DFT results

| Compound | Space group | System | Functional | Volume per atom [A^3/atom] | lab value |
|---|---|---|---|---|---|
| Ge5SiN8 | Pm | under biaxial strain of -2% in the (100) plane | DFT (PBEsol) | 11.8 | - |
| CuAl | P-6m2 | - | DFT (PBE) | 13.8 | CuAl (C2/m): volume 14.03 Å³/atom (diffraction) |
| LiCaGa | P-6m2 | - | AM05 | 22.8 | - |
| 4H-SiC | P63mc | under biaxial strain of +2.4% in the (0001) plane | GFN1-xTB (tight binding) | 11.7 | unstrained SiC (24-layer polytype, R3m): volume 10.37 Å³/atom (diffraction) |
| zinc-blende GaSb | F-43m | - | DFT (PBE) | 30.0 | - |
| Cu2CN2 | I4/mmm | under biaxial strain of -0.75% in the (100) plane | MACE-MPA-0 (machine-learned potential) | 12.5 | - |
| CdI2-type SnSe2 | - | uniaxially strained by +1.5% along [1-100] | r²SCAN+rVV10 | 26.5 | unstrained SnSe2 (P-3m1): volume 25.64 Å³/atom (diffraction) |
| Ta3CoAl2C | Fd-3m | - | DFT (PBE) | 14.0 | - |
| Bi2Te3 | R-3m | +1% biaxial strain in the (0001) plane | GFN1-xTB (tight binding) | 30.4 | unstrained Bi2Te3 (R-3m): volume 33.95 Å³/atom (diffraction) |
| rutile TiO2 | P42/mnm | - | DFT-LDA | 10.1 | volume 10.38 Å³/atom (diffraction) |
| Eu4Al2Si3 | P63/mmc | - | PBE+U | 25.6 | - |
| Ge-IV | - | - | PET-OMat-S (machine-learned potential) | 21.8 | Ge (Fd-3m): volume 22.63 Å³/atom (298 K, diffraction) |
| VO2 | P21/c | - | r²SCAN+D3(BJ)-ATM | 9.1 | volume 9.84 Å³/atom (diffraction) |
| ScInGa2O6 | P-3m1 | - | DFT (PBE) | 11.7 | - |
| Li2LaIn | Fm-3m | - | MACE-MPA-0 (machine-learned potential) | 22.2 | - |
| LaZrCoAu | Amm2 | - | DFT (PBEsol) | 20.6 | - |
| K2NiF4-type Ba2SnO4 | - | under biaxial strain of +3% in the (001) plane | RPBE | 18.4 | unstrained Ba2SnO4 (I4/mmm): volume 16.17 Å³/atom (diffraction) |
| HfTi4S3Se7 | P3m1 | under biaxial strain of -2.4% in the (0001) plane | PBE+D3(BJ) | 19.7 | - |
| fluorite CdF2 | Fm-3m | -1.2% biaxial strain in the (001) plane | DFT (PBEsol) | 12.8 | unstrained CdF2 (Fm-3m): volume 13.03 Å³/atom (diffraction) |
| Al2SeS | P-6m2 | - | PET-MAD-S 1.6+D3(BJ) (machine-learned potential) | 23.2 | - |
| CuAu-ordered GaInP2 | P-4m2 | - | GFN1-xTB (tight binding) | 24.1 | - |
| CuCoAl2 | P4/mmm | - | PET-OMat-S (machine-learned potential) | 12.4 | - |
| Si3N4 | P63/m | optimized under 15 GPa with P63 as input | r2SCAN meta-GGA | 9.9 | Si3N4 (P63/m) at ambient pressure: volume 10.40 Å³/atom (295 K, diffraction) |
| Ga3PAsSb | P3m1 | - | MACE-MPA-0 (machine-learned potential) | 24.7 | - |
| ScSn2 | I41/amd | - | PET-OMat-S (machine-learned potential) | 23.8 | - |
| HfTiMo2CN3 | P3m1 | uniaxially strained by +3.6% along [1-100] | DFT (PBE) | 10.9 | - |
| GeNiSi | F-43m | - | DFT (PBEsol) | 14.2 | - |
| TiC | P63mc | - | GFN1-xTB (tight binding) | 10.6 | TiC (Fm-3m): volume 10.13 Å³/atom (diffraction) |
| MoPt | P-6m2 | - | MEAM (force field) | 15.1 | - |
| InSrN | P42/mmc | - | PET-MAD-S 1.6 (machine-learned potential) | 21.5 | - |
| PbTi2SnO6 | P4/mmm | at 6 GPa | SevenNet-0 (machine-learned potential) | 12.0 | - |
| In4PO4I | C2/m | uniaxially strained by +3% along [100] | PET-OMAD-S (machine-learned potential) | 19.1 | - |